Computed values

## Hf4PtSi3 [Pm]
PBE results
energy of formation: -0.85 eV per atom

## FePt [P-6m2, no. 187]
PBEsol results
energy of formation: -0.09 eV per atom
measured: FePt (P4/mmm): formation enthalpy = -46 kJ/mol (high-temperature direct synthesis calorimetry)

## Ge2In2O5 [P-3m1, no. 164]
r2SCAN+rVV10 results
energy of formation: -1.17 eV per atom

## ordered Sn0.5Si0.5C [I-42d, no. 122]
PBE results
energy of formation: 0.28 eV per atom